Computed values

Task: estimate the HSE06@PBE result for the Cd2MgSe3 (10-10) surface [P63mc] (7.5 Å film).
Answer: computed band gap 2.38 eV

Experiment gives bulk Au (Fm-3m) a band gap of 0 eV (a metal, no gap).
Q: What does PBE give for the (111) surface of Au [Fm-3m] (4.7 Å film)?
A: The computed band gap is 0.00 eV.